Simulation summary

Calculations on Al1 In1 O4 Zn1 (R3m) with DFT-PBEsol (remark: doubtful; without LO-TO splitting) yield a top zone-centre optical mode of 708 1/cm.
With DFT-PBE, we obtain for MgZnO2 (Pmn21) (+1.6% biaxial strain in the (001) plane) (remark: without LO-TO splitting) a top zone-centre optical mode of 518 1/cm.
With SevenNet-0 (machine-learned potential), we obtain for Ba1 La1 O6 Ti2 (Fm$\bar{3}$m) (remark: without LO-TO splitting) a top zone-centre optical mode of 630 1/cm.
Calculations on a sheet of FeTaSe4 (+2.4% uniaxial strain along a shortest lattice vector) with DFT-PBE (remark: without LO-TO splitting) yield a top zone-centre optical mode of 306 1/cm.
With SevenNet-l3i5 (machine-learned potential), we obtain for Ge1 O8 Si2 Sn1 (Cmm2) (remark: without LO-TO splitting) a top zone-centre optical mode of 843 1/cm.
With DFT-PBE, we obtain for willemite-II Si3N4 (I-43d) (+2% biaxial strain in the (001) plane) (remark: without LO-TO splitting) a top zone-centre optical mode of 885 1/cm. In experiments on unstrained Si3N4 (P63/m), the highest zone-centre phonon is 1047 cm⁻¹ (Raman).
Calculations on Al1 As1 Ga1 Sb1 (R3m) (-2% (0001) biaxial strain) with DFT-PBE (remark: without LO-TO splitting) yield a top zone-centre optical mode of 345 1/cm.
Calculations on Cd1 Mg1 Te2 (P3m1) with DFT-PBEsol (remark: without LO-TO splitting) yield a top zone-centre optical mode of 246 1/cm.